According to r2SCAN+D4, WMo2Se4S2 (P-6m2) has a V/N of 20.5 Å³/atom.
According to r2SCAN+rVV10, K2Na2BaSb2 (R-3m) has a V/N of 35.2 Å³/atom.
According to DFT-r2SCAN, Hf₃Mo₃Ge₂As (P-6) has a V/N of 17.0 Å³/atom.
At the r2SCAN+rVV10 level, Sc₂Ta₄O₂Se₁₁ (C2/m) shows a V/N of 23.1 Å³/atom.
According to DFT-r2SCAN, CaFeN₂ (I-42d) has a V/N of 12.4 Å³/atom.
According to r2SCAN+rVV10, ZnSb₂ (P2₁2₁2₁) has a V/N of 26.6 Å³/atom.
At the r2SCAN+rVV10 level, vacancy-ordered double perovskite K₂PdBr₆ shows a V/N of 29.3 Å³/atom.
At the DFT-r2SCAN level, Ac₂Hg₂InGa₅ (P-4m2) shows a V/N of 23.4 Å³/atom.
At the DFT-PBEsol level, Li₈BaZn (P-6) shows a V/N of 23.9 Å³/atom.
At the DFT-r2SCAN level, Na₂Al₂SeS₃ (Fmm2) shows a V/N of 20.8 Å³/atom.
According to r2SCAN+rVV10, KBa3SrBi3 (P6322) has a V/N of 42.8 Å³/atom.
At the r2SCAN+rVV10 level, Ba₂AuP₇ (P2₁/m) shows a V/N of 25.2 Å³/atom.
At the DFT-r2SCAN level, Li₂WO₄(II) shows a V/N of 10.7 Å³/atom. Measurements on Li2WO4 (I41/amd) find a volume of 10.73 Å³/atom (diffraction).
According to DFT-PBEsol, Ti₂CF₂ (P-3m1) has a V/N of 12.0 Å³/atom.
According to DFT-r2SCAN, Y₇Sc₂Rh₃Cu₃ (R3) has a V/N of 22.8 Å³/atom.
According to DFT-r2SCAN, Li₃TmZn₅ (P-3m1) has a V/N of 15.8 Å³/atom.
According to r2SCAN+rVV10, KBr₂Cl (C2/m) has a V/N of 33.9 Å³/atom.
According to DFT-r2SCAN, CaSiB (P-6m2) has a V/N of 15.9 Å³/atom.
According to DFT-r2SCAN, Ca₂Rh₅B₄ (Fmmm) has a V/N of 13.6 Å³/atom. In experiments on Ca2Rh5B4 (Fmmm), the volume is 13.54 Å³/atom (diffraction).
At the r2SCAN+D4 level, Hg₂SCN (C2/m) shows a V/N of 21.6 Å³/atom.
At the r2SCAN+U level, VOF (Pmn2₁) shows a V/N of 11.0 Å³/atom.
At the DFT-r2SCAN level, NiSb₂ (Pa-3) shows a V/N of 20.6 Å³/atom. In the lab, NiSb2 (Pnnm) shows a volume of 19.00 Å³/atom (diffraction).
According to DFT-r2SCAN, RbScSn2O6 (C2/m) has a V/N of 15.2 Å³/atom.
According to r2SCAN+rVV10, Ca₅P₈ (C2/m) has a V/N of 22.2 Å³/atom.